DFT results

[r2SCAN+rVV10] barium triselenide (P-42_1m): volume per atom = 28.3 Å3/atom; vs expt.: volume = 28.15 Å³/atom (diffraction)
[r2SCAN meta-GGA] Sn2Pd2Sc (Pmmn), (100) face: work function φ = 4.27 eV
[r2SCAN meta-GGA] double perovskite WNiCa2O6: shear modulus μ = 79 GPa, Young's modulus (Y) = 204 GPa
[r2SCAN meta-GGA] Lu2Mn2O7 (Fd-3m), (331) surface (remark: may be polar): surface energy γ = 1.65 J/m2
[HSE06 hybrid DFT] NbTi3RbO9 (Pmn2_1): calculated minimum direct band gap = 4.37 eV, calculated band gap with SOC = 4.09 eV
[r2SCAN meta-GGA] Sn7RhGa16O32 (Cm): shear modulus μ = 30 GPa, Young's modulus (Y) = 79 GPa
[r2SCAN meta-GGA] Tc2FeSi (Fm-3m): bulk modulus B = 266 GPa
[r2SCAN meta-GGA] YPd6Cd5 (P2/m): calculated band-gap energy = 0.00 eV